When the (101̄0) facet of Mg₃Y₃RhPd₂ [P6̄2m, #189] (19.0 Å film) is calculated with DFT (PBEsol), the D(E) averaged from about 0.2 eV below to about 0.2 eV above EF is 0.726 states/eV per atom. When Pd_In in InP (indium(III) phosphide) (1 in 16) is calculated with DSH (remark: doubtful: a hybrid seldom loses a moment, so this one has probably kept a false state from its start), the calculated largest energy gap near the Fermi level is 0.601 eV, the calculated energy gap between occupied and unoccupied states is 0.000 eV, the total spin magnetic moment of the cell is 0.000 μB and the largest atomic spin magnetic moment is 0.000 μB. Experiment gives undoped InP (cubic (-43m), F-43m) a band gap of 1.35 eV. When PrCu₂Si₂ [I4/mmm, #139] is calculated with DFT (PBEsol), the calculated band gap is 0.00 eV. When it is measured, the band gap is 0 eV (a metal, no gap). When Sc₂S [P6₃mc, #186] is calculated with DFT-LDA, the D(E) averaged from about 0.4 eV below to about 0.4 eV above EF is 0.988 states/eV per atom. We ran r2SCAN+rVV10 on Ga substituting for Sn in SnSSe [P63mc] (1 in 8) (remark: doubtful: the moment doesn't fit the electron count, so bands are partly filled on this k-mesh) and found that its total spin magnetic moment of the cell is 0.779 μB and its largest atomic spin magnetic moment is 0.191 μB. When S_Se (site 2 of 4) in Hf₂ZrSnSe₈ [P2/m, #10] (1 in 16) is calculated with HSE06+D3(BJ), the D(E) averaged from about 0.4 eV below to about 0.4 eV above EF is 0.079 states/eV per atom. We ran PET-MAD-S 1.6 (machine-learned potential) on Ga4AlIn3As6Sb2 [Cm] and found that its V/N is 26.4 Å^3/atom. When the (110) surface of Y2HfN3 [I4/mmm] (9.5 Å film) is calculated with r2SCAN meta-GGA (remark: doubtful), the workfunction is 1.61 eV. We ran DFT (PBEsol) on In₃Se₂ [R3̄m, #166] and found that its ΔEf is -0.37 eV atom⁻¹. We ran rev-vdW-DF2 on ordered Sn₀.₄Ge₀.₆S₀.₂Te₀.₈ [Cm, #8] and found that its calculated largest energy gap near the Fermi level is 0.429 eV and its calculated energy gap between occupied and unoccupied states is 0.429 eV. We ran DFT (PBEsol) on Ag₆NiRh₂Au₃ [Cmmm, #65] and found that its bulk modulus is 159 GPa. We ran mBJ on 2H-cuprous aluminate [P6₃/mmc, #194] and found that its calculated largest energy gap near the Fermi level is 2.178 eV and its calculated energy gap between occupied and unoccupied states is 2.178 eV. We ran r2SCAN+SOC on the (1 1 0) facet of Ba₂SrMg [P4/mmm, #123] (9.2 Å film) and found that its E_surf is 0.39 J m⁻². When ordered LiBSe₁.₅S₀.₅ [C2, #5] is calculated with HSE06 hybrid DFT, the formation energy referenced to the I4̄2d phases of LiBSe₂ and LiBS₂ is 2.663 meV per atom and the mh* (harmonic average over directions) is 0.398 m_0. We ran r2SCAN meta-GGA on Ni₅As [C2/m, #12] and found that its D(E) averaged from about 0.4 eV below to about 0.4 eV above EF is 1.231 states/eV per atom. We ran DFT (PBEsol) on Fe_Ni (13-fold site) in Ni₆Ge₂Si [P6̄2m, #189] (1 in 18) and found that its lattice parameter along the a axis is 6.474 Å, its c is 2.795 Å, its average distance from the dopant site to its 13 nearest neighbors is 2.577 Å and its relative change in volume per atom is -0.039 %. When TlPb5Sn2S4Se4 [P1] (close pair) is calculated with r2SCAN meta-GGA, the calculated largest energy gap near the Fermi level is 0.231 eV and the calculated energy gap between occupied and unoccupied states is 0.231 eV. When neutral In_Sc in Sc₃Pd₂In₃ [P6̄2m, #189] (24-atom cell) is calculated with r2SCAN+SOC, the D(E) averaged from about 0.4 eV below to about 0.4 eV above EF is 0.530 states/eV per atom. We ran DFT (PBEsol) on neutral Hg_Se in HgZn₂SSe₂ [I4̄m2, #119] (30-atom cell, from the pure elements) and found that its formation energy is 2.26 eV. When a neutral Y vacancy (14-fold site) in Y8Ru [P-62m] (27-atom cell, Y-rich) is calculated with HSE06 hybrid DFT (remark: doubtful: it includes the strain energy of another functional's geometry), the formation energy is 2.47 eV. We ran r2SCAN meta-GGA on Co2C [Pnnm] and found that its V/N is 8.9 Å^3/atom. As measured, it has a volume of 9.38 Å³/atom (diffraction). When neutral V_Ga (site 1 of 2) in ordered In₀.₅Ga₁.₅NAs [Cmm2, #35] (32-atom cell) is calculated with r2SCAN meta-GGA, the maximum atomic displacement in the host lattice is 0.473 Å. When Hf₂Ni₂Zn₃ [C2/m, #12] is calculated with DFT (PBEsol), the V/N is 14.7 Å^3/atom. We ran DFT (PBEsol) on the (112̄0) facet of wurtzite cadmium(II) oxide (5.4 Å film) and found that its calculated band gap is 0.88 eV. Experiment gives CdO (Fm-3m) an optical gap of 2.29 eV (polycrystal, direct, Burstein-shifted, electron concentration 0.9 to 1.6e20 cm-3, photocurrent quantum yield spectra). When K₂NaGaH₆ [Fm3̄m, #225] is calculated with PET-OMAD-S (machine-learned potential), the V/N is 13.0 Å^3/atom. We ran r2SCAN meta-GGA on MgNiZn₁₁ [P1̄, #2] and found that its D(E) averaged from about 0.4 eV below to about 0.4 eV above EF is 0.301 states/eV per atom. We ran HISS on Au₃SnBi₂ [Fmmm, #69] and found that its V/N is 24.8 Å^3/atom. When CsK2InF4 [Cm] is calculated with r2SCAN meta-GGA, the ΔEf is -2.63 eV atom⁻¹. When Mo₃Ru₅ [P6̄m2, #187] is calculated with DFT (PBEsol), the C33 is 584.3 GPa, the C44 is 140.1 GPa, the isotropic Poisson ratio (VRH) is 0.296, the longitudinal acoustic velocity (polycrystalline average) is 6.594 km s⁻¹, the aggregate shear-wave velocity VS is 3.548 km s⁻¹ and the ΘD (elastic) is 488.6 K. When neutral V_Co in a sheet of CoFCl (36-atom cell) is calculated with DFT (PBEsol), the ionization energy is 6.21 eV. When neutral Liᵢ in ordered Ga₀.₇₅Al₀.₂₅P₀.₅Sb₀.₅ [Amm2, #38] (32-atom cell) is calculated with HLE16, the calculated largest energy gap near the Fermi level is 0.697 eV and the calculated energy gap between occupied and unoccupied states is 0.000 eV. We ran DFT (PBEsol) on AuAg2In [I4/mmm] and found that its D(E) averaged from about 0.4 eV below to about 0.4 eV above EF is 0.289 states/eV per atom.